Calculated properties

r2SCAN+rVV10 run on LaAcCl6 (P-1) finished: volume = 27.5 Å³ per atom
GGA-PBE run on Cs2TlSn2 (C2/c) finished: volume = 52.1 Å³ per atom
r2SCAN+rVV10 run on Ta2O3Cl4 (C2/m) finished: volume = 20.9 Å³ per atom
r2SCAN meta-GGA run on NaEuAs (P-62m) finished: volume = 25.8 Å³ per atom
r2SCAN meta-GGA run on ZrMnAl (Amm2) finished: volume = 17.3 Å³ per atom
GGA-PBE run on CuTaW2S6 (P63/mcm) finished: volume = 17.4 Å³ per atom
r2SCAN meta-GGA run on MnGa2 (P4/mmm) finished: volume = 16.0 Å³ per atom
r2SCAN+rVV10 run on YTi6Cl16 (P2/m) finished: volume = 23.1 Å³ per atom
r2SCAN+U run on BaMnAsF (P4/nmm) finished: volume = 22.4 Å³ per atom
r2SCAN meta-GGA run on Sc9Be4Si8Te3 (P-62m) finished: volume = 17.8 Å³ per atom
r2SCAN meta-GGA run on Sr5Au2O8 (I4/mmm) finished: volume = 15.0 Å³ per atom; vs expt.: Sr5Au2O8 (F222): volume = 14.97 Å³/atom (diffraction)
r2SCAN meta-GGA run on La3MnN3 (Cmcm) finished: volume = 17.9 Å³ per atom
r2SCAN+rVV10 run on La3Ac3Sb2Se6 (R3) finished: volume = 29.6 Å³ per atom
r2SCAN+U run on Ba2Y2Mn4O11 (Cmmm) finished: volume = 12.3 Å³ per atom
optB86b-vdW run on BHF2 (P3121) finished: volume = 12.8 Å³ per atom
r2SCAN+rVV10 run on ArNiF4 (P-1) finished: volume = 15.2 Å³ per atom